Calculated properties

r2SCAN ΔSCF predicts that the complex formed by a vanadium substitutional on silicon and a beryllium substitutional on silicon in 4H-SiC (4H polytype, charge -1, on the Si site with 4 C at 1.88 to 1.89 Å and the Si site with 4 C at 1.89 to 1.90 Å, atom: Be with 4 C at 1.86 to 2.05 Å, part of the defect) (remark: such values missed their lab check, which had only other elements; functionals differ on Be's initial-state shifts) has an initial-state component of the Be 1s XPS chemical shift, referenced to beryllium substituting for silicon in the -2 charge state of 0.74 eV and a Be 1s XPS shift due to final-state effects (referenced to beryllium substituting for silicon in the -2 charge state) of 0.03 eV.
HSE06 predicts that a Cl_{O} center in cubic Y2O3 (Ia-3) (charge -1, spin 1, about C1 symmetry, nucleus: Y with 6 O at 2.23 to 2.36 Å, 5.45 Å from the atom with the most spin) (remark: hardly checked against measurements for such a metal; the orbital term is left out, and may be large; the isotropic part lacks core polarization) has a ⁸⁹Y principal hyperfine coupling constant (smallest in magnitude) of -8.01 MHz, a ⁸⁹Y principal hyperfine coupling constant (intermediate in magnitude) of -8.45 MHz and a ⁸⁹Y principal hyperfine coupling constant (largest in magnitude) of -12.2 MHz.
rev-vdW-DF2 predicts that α-In2Se3-prototype In2S3 bilayer (top layer fourfold side down, bottom layer fourfold side up) sliding from AcBbA BcCaB to AcBbA CaAbC (biaxial strain of +2%, stacking sequence read from the bottom up, capital letters denote anions) (remark: not checked against measurements; a layer's own planes slip at some shifts, so it may keep its form only by symmetry) has a shear domain-wall energy per unit length in the FK model of 0.683 eV/nm, a tensile domain wall energy γ_DW from the Frenkel-Kontorova model of 1.236 eV/nm and a domain wall width w_tensile (FK model) of 5.67 nm.
r2SCAN+rVV10 gives SiMe3(NMe2) adsorbed on fluorinated bixbyite In2O3(111), with 10.1 F per nm² (coverage 0.56 per nm², intact) (remark: one of several forms of this termination) a total Bader charge summed over the adsorbate atoms, net of nuclear charge of 0.24 e and a vacuum level shift upon adsorption of -0.87 eV.
r2SCAN+rVV10 on r2SCAN geometries predicts that a-SiOₓ with x = 1.75 and one extra Ir atom (energetically preferred site of each cell, arithmetic mean over cells) (remark: not checked against measurements; the glass is a bond-switching model; a charge between them is left out, as it didn't stay on the guest; inside a band) has a charge-state transition level (3+/1+) referenced to the VBM of -0.14 eV.
HSE06 gives the Si_{Hf}–Si_{Hf} center in monoclinic HfO2 (charge -1, spin 1/2, about C1 symmetry, nucleus: O with 1 Si at 1.70 Å and 2 Hf at 2.11 to 2.15 Å, 1.7 Å from the atom with the most spin) (remark: this charge is never the stable one) a smallest-magnitude principal value of the ¹⁷O hyperfine tensor of -21.5 MHz, a ¹⁷O principal hyperfine coupling constant (middle by magnitude) of -22.1 MHz, a largest-magnitude principal value of the ¹⁷O hyperfine tensor of -46.5 MHz and a core spin-polarisation contribution to A_iso(¹⁷O) of 6.01 MHz.
r2SCAN ΔSCF on r2SCAN+rVV10 geometries predicts that a Mo atom (in Cl2MoO2; bonded to 2 O and 2 Cl, and to 2 F of the surface) of reacted MoO2Cl2 (turned into Cl2FMoO2 (with F from the slab, on F and Sn)) on SnO2(110) (rutile, fluorinated, 4.7 terminal F nm⁻² + 4.7 bridging F nm⁻²) (surface coverage 0.78 nm⁻²) (remark: its lab check passed, but had no case like this; its calibration, in a metal, may not carry over; other products may be lower; functionals disagree widely; less sure for a transition metal in a compound) has a Mo 3d5/2 BE (vs. E_vac of the adsorbate-free surface, one-point calibration to experiment) of 239.40 eV.
DD-PBE0 on HSE06 geometries gives Ru on Al's site in wurtzite AlN (P63mc) (charge -1, spin 1, about C3v symmetry, nucleus: Ru with 4 N at 2.11 to 2.13 Å, part of the defect and with the most spin) (remark: not checked against measurements; the ground state is unsure) a quadrupolar coupling constant of ruthenium-101 of 187 MHz.
PBE0-D3(BJ) on r2SCAN+rVV10 geometries predicts that one Ne atom in TiSi2O6 glass (remark: not checked against measurements; a learned potential made the glass; in some cells counted from a lower form of the glass) has an activation energy for diffusion, from the most stable site to the top of the easiest path through the glass (median of 5 cells) of 0.58 eV.
r2SCAN+rVV10 gives antipolar Pbca-ZrO2 with 3.12% of the host cations replaced by zinc and 3.12% by molybdenum (zero stress, one Zr30ZnMoO64 special quasirandom structure (SQS)) a mean atomic charge of Zn from Bader analysis of 1.42 e, a mean atomic charge of Zr from Bader analysis of 2.69 e, a mean atomic charge of Mo from Bader analysis of 2.84 e and a mean atomic charge of O from Bader analysis of -1.33 e.
RPBE on rescaled r2SCAN geometries gives an extra Cl atom in amorphous Ta50C25N25 (in one cell, at the highest saddle of the easiest endless path, with nearby atoms Ta 2.34, Ta 2.35, Ta 2.35, N 2.57, Ta 2.57 Å away, without zero-point energy) (remark: not checked against measurements; the glass itself settled at a site, which makes this unsure; a most stable site has a host atom moved to another place, and a lower one may have been missed; for H in metallic glasses such barriers are mostly above the measured ones; a learned potential made the glass) an energy barrier to diffusion E_diff of 3.53 eV.
r2SCAN on HSE06 geometries gives the Cu_{i}–Ge_{Si} center in Si-I (charge 0, spin 1/2, about C2v symmetry, nucleus: Ge with 4 Si at 2.39 to 2.44 Å and 1 Cu at 2.79 Å, part of the defect, 2.79 Å from the atom with the most spin) (remark: probably depends on the cell's size; the isotropic part lacks core polarization) an isotropic ⁷³Ge hyperfine constant of -17.2 MHz and a ⁷³Ge anisotropic hf coupling A_aniso (A∥ = A_iso + 2A_aniso) of -0.12 MHz.
LDA predicts that o-HfO2 (Pca2_1) anion-codoped with N (1.56% of the anion sites) and H (1.56% of the anion sites) (uniform P → −P switching, polar ↔ spacer layer conversion, unstressed Hf32O62NH cell) (remark: not checked against measurements; another path to the same state is lower) has a polarisation switching barrier of 146.3 meV per formula unit.
TASK gives vacant P site near the interface of pseudomorphic In0.5Ga0.5As on InP(001) (depth 2.3 Å in InP from interface 1, 4 In nearest neighbours) (remark: one site in one model; one charge is only metastable; the same calculation in HSE06 missed its lab check) an ε(+3/+2) − E_VBM, In0.5Ga0.5As of -0.23 eV, an ε(+3/+1) − E_VBM, In0.5Ga0.5As of -0.50 eV and an ε(+2/+1) − E_VBM, In0.5Ga0.5As of -0.76 eV.
ωB97M-V/SMD//B3LYP-D4 gives the aqueous cleavage of the Si-Si bond of SiH(NH2)2-SiH3 (a cluster model of silicon-rich nitride) by F⁻ (3 further explicit waters, etchant at 1 mol/L, associative path) (remark: this method missed its lab check; the change with temperature is unreliable) a ΔG‡ at 80 °C (maximum rise in G from the reactants or any prior minimum) of 67.4 kJ/mol and a log10 of the Eyring rate constant per bond (s⁻¹) at 80 °C and 1 M etchant of 2.9.
r2SCAN+rVV10 predicts that antipolar Pbca-Hf0.5Zr0.5O2 with 6.25% of the host cations replaced by barium and 3.12% of the oxygen sites left vacant to compensate (lattice-matched to the polar phase's (111) plane under 0% biaxial strain, own minimum-energy orientation, cation disorder from a single Hf15Zr15Ba2O62 SQS) (remark: not checked against measurements) has a pseudocubic lattice parameter, shortest axis of 5.012 Å, an intermediate edge length of the pseudocubic cell of 5.133 Å and a longest pseudocubic lattice constant of 5.295 Å.
optB86b-vdW on r2SCAN geometries predicts that vanadium diffusing by the vacancy mechanism in Zr (P6_3/mmc) (occupying the Zr lattice site, associated with a missing Zr atom) (remark: not checked against measurements) has a migration barrier within the (001) plane of 0.66 eV, an upper limit on the migration energy for diffusion in all three dimensions of 0.73 eV, an E_saddle,max (solute hops) − E_min (solute–vacancy pair) of 0.66 eV and a solute–vacancy binding energy (positive = attractive) of 0.03 eV.
harmonic transition-state theory on rev-vdW-DF2 predicts that the decomposition of HI* to H* and I* on the (111) surface of NiSi2, Si-terminated and precovered with 6.9 I per nm² (surface cell area 1.15 nm²) (remark: this method missed its lab check on clean surfaces' barriers; any barrier to entering the layer is left out) has a log10 of the unblocked reaction probability per gas-surface encounter at 300 °C (no blocking by the layer) of -3.8.
PBEsol on HSE06 geometries gives the V_{C}–Sn_{C} center in C (Fd-3m) (charge 0, spin 1, about D3d symmetry, nucleus: C with 4 C at 1.51 to 1.56 Å, 1.51 Å from the atom with the most spin, mean of 12 alike) an isotropic ¹³C hyperfine coupling constant of -2.78 MHz, a b(¹³C) (where A∥ = a + 2b) of 0.70 MHz and a spin-up minus spin-down electron count in the atom's Voronoi cell of 0.008 electrons.
r2SCAN gives an O atom (bonded to 2 In, 1 Ga and 1 Zn; to 1 In, 1 Ga and 1 Zn without the defect; 3.53 Å from the defect) at interstitial H (charge -1; as a hydroxyl; nearest metals Zn at 2.4 Å, Ga at 2.6 Å, In at 2.7 Å, In at 2.8 Å and Ga at 3.0 Å) in a-In–Ga–Zn–O with cation ratio In:Ga:Zn = 2:3:1 (remark: such values missed their lab check; a learned potential made the glass; it may ionize in a larger cell; metals trap two of the electrons, and in HSE06 such forms are almost never as stable as charge +1; the sign means little, as η is near 1) a NQCC C_Q for ¹⁷O of 1.92 MHz and a quadrupolar asymmetry parameter η_Q of 0.97.
r2SCAN with half a core hole predicts that an O atom (neighbours Ga at 1.88 Å (which has 5 O), Zn at 1.95 Å (4 O), In at 2.11 Å (6 O); 2.21 Å from the defect) at an O vacancy (charge +2; the missing O was bonded to 1 In and 2 Ga; nearest metals Ga at 2.1 Å, Ga at 2.2 Å, In at 2.8 Å, In at 3.4 Å and In at 3.5 Å) in a-In–Ga–Zn–O with cation ratio In:Ga:Zn = 3:1:1 (remark: such values missed their lab check; a learned potential made the glass) has a shift in the O K-edge absorption threshold with respect to the same atom without the defect of 0.15 eV and a change in oxygen K-edge X-ray absorption centroid energy from that of the same atom without the defect of -0.34 eV.
r2SCAN ΔSCF gives an O atom (neighbours Zn at 1.89 Å (which has 3 O), Zn at 2.07 Å (4 O), In at 2.29 Å (6 O), In at 2.32 Å (5 O); 2.3 Å from the defect) at an O vacancy (charge 0; the missing O was bonded to 5 Zn; nearest metals Zn at 1.7 Å, Zn at 1.8 Å, Zn at 2.0 Å, Zn at 2.1 Å and Zn at 2.5 Å) in amorphous ternary oxide containing indium and zinc in a mole ratio of 1 to 2 (remark: not checked against measurements; a learned potential made the glass; it may ionize in a larger cell) an O 1s BE shift vs. mean O BE of the defect-free film of 0.05 eV.
PBEsol gives Ni2AuSn4 (R-3m) a lattice parameter a of 4.218 Å and a cell parameter along the c axis of 26.4773 Å. When it is measured, a = 4.226 Å (diffraction).
LAK on r2SCAN geometries predicts that an O atom (bonded to 4 Zn; 3.56 Å from the defect) at interstitial H (charge -1; as a hydroxyl; nearest metals Zn at 2.3 Å, Zn at 2.5 Å, Zn at 2.5 Å, Zn at 2.5 Å and In at 2.8 Å) in amorphous ternary oxide containing indium and zinc in a mole ratio of 1 to 5 (remark: such values missed their lab check; a learned potential made the glass; it may ionize in a larger cell; metals trap two of the electrons, and in HSE06 such forms are almost never as stable as charge +1; includes a lasting rearrangement of the glass) has a NQCC C_Q for ¹⁷O of 2.61 MHz.
rev-vdW-DF2 predicts that the band of the C-O stretch of CO bonded to Ru (the lower in wavenumber of 2 such; one mode per cell) at the reacting site after the step O-Ru(C5H5)(CO)2* + H2O → O-Ru(OH)(CO)2* + CpH (earlier: RuCpEt(CO)2 binds at O-H and loses Et as C2H6) on α-cristobalite SiO2(101) with 4.9 single silanols per nm² (1.6 nm² cell) (remark: such values missed their lab check in r2SCAN+rVV10; the product may have lower forms) has a harmonic wavenumber of 2008 cm⁻¹.
PBEsol on rescaled r2SCAN geometries gives a free-standing (0001) nanofilm (thickness 1.08 nm) of Os (P6_3/mmc) (5-atomic-layer slab, ordered F adsorption on the top side at a coverage of 7.7 × 10¹⁴ atoms/cm², conduction along [1-100] at 300 K) (remark: not checked against measurements) a ballistic conductance per unit width G/W of 17.8 G₀/nm, a ballistic Landauer conductance per cross-sectional area G/A of 1.28 ×10¹⁵ S/m², an area-normalized ballistic conductance relative to bulk of 1.13, a (σ/τ)/(σ/τ)_bulk at equal constant τ of 0.808 and a fraction of the adsorbate-free film's ballistic conductance along the same lattice direction of 0.809.
binary-encounter-Bethe (BEB) theory on G0W0 levels//ωB97X-D3(BJ) predicts that gaseous YO (name: yttrium monoxide) (remark: not checked against measurements) has a total electron impact ionisation cross-section at 8 eV of 0.727 Å², a total electron impact ionisation cross-section at 10 eV of 1.48 Å², a total electron impact ionisation cross-section at 12 eV of 2.58 Å², a total electron impact ionisation cross-section at 15 eV of 3.92 Å², a total electron impact ionisation cross-section at 20 eV of 5.37 Å² and a total electron impact ionisation cross-section at 30 eV of 6.78 Å².
r2SCAN gives an In atom (bonded to 6 O; 2.65 Å from the defect) at interstitial H (charge +1; as a hydroxyl; nearest metals Zn at 2.3 Å, Ga at 2.5 Å, Ga at 2.6 Å, In at 2.6 Å and In at 2.9 Å) in a-In–Ga–Zn–O with cation ratio In:Ga:Zn = 2:1:3 (remark: not checked against measurements; a learned potential made the glass; without the cell's charged background, about 0.2 eV higher per unit of positive charge; with the core hole its sign may differ) an In 1s BE shift (initial state only) vs. mean In BE of the defect-free film of 0.00 eV and an initial-state In 1s core-level binding energy shift relative to the same atom in the defect-free structure of 0.15 eV.
HSE06 predicts that the V_{Al}–Ga_{Al} center in α-Al2O3 (charge -2, spin 1/2, about C1 symmetry, nucleus: Al with 6 O at 1.83 to 1.96 Å, 1.86 Å from the atom with the most spin) (remark: the isotropic part lacks core polarization) has a ²⁷Al principal hyperfine constant A_ii (smallest in magnitude) of -22.7 MHz, a principal ²⁷Al hyperfine coupling of second-largest magnitude of -26.2 MHz and a principal ²⁷Al hyperfine coupling of largest magnitude of -27.0 MHz.
r2SCAN on HSE06 geometries gives Al on B's site next to Be on B's site in h-BN (P63/mmc) (at the measured lattice, charge 0, spin 1/2, about C1 symmetry, nucleus: Be with 3 N at 1.54 to 1.59 Å, part of the defect, 1.59 Å from the atom with the most spin) an isotropic hyperfine coupling constant for ⁹Be of 5.92 MHz, an axial hyperfine constant (A∥ − a_iso)/2 of the ⁹Be nucleus of -1.55 MHz, a ⁹Be nuclear quadrupolar coupling constant C_Q of 2.21 MHz and a spin-up minus spin-down electron count in the atom's Voronoi cell of 0.004 electrons.
ωB97X-D3(BJ) gives the product complex of the gas-phase protolysis Ni(CH2CHCH2)Cp + CH3CH(CH3)OH → Ni(CH3CH(CH3)O)Cp + CH3CHCH2 (spin multiplicity 1) a ΔS(298 K, 1 bar) relative to separated reactants of -174.4 J/(mol K), a total Hirshfeld charge of the reactant 1 fragment of 0.24 e and a first-reactant net spin population, absolute value of 0.01.
r2SCAN with a full core hole predicts that an O atom (neighbours Ga at 1.84 Å (which has 4 O), Ga at 1.91 Å (5 O), Ga at 2.03 Å (5 O)) in amorphous ternary oxide containing gallium and zinc in a mole ratio of 5 to 1 (melt-quench model no. 4, without defects, 1 eV smearing, energy calibration from the experimental ZnO peak position) (remark: such values missed their lab check; a learned potential made the glass) has an O K-edge onset energy (σ = 0.25 Mb) of 532.57 eV, a center of mass of the O K-edge XAS spectrum between 528 and 548 eV of 538.79 eV, an O K-edge XAS peak position (1st of 2 peaks) of 534.9 eV and an O K-edge photoabsorption peak location (no. 2 of 2) of 541.3 eV.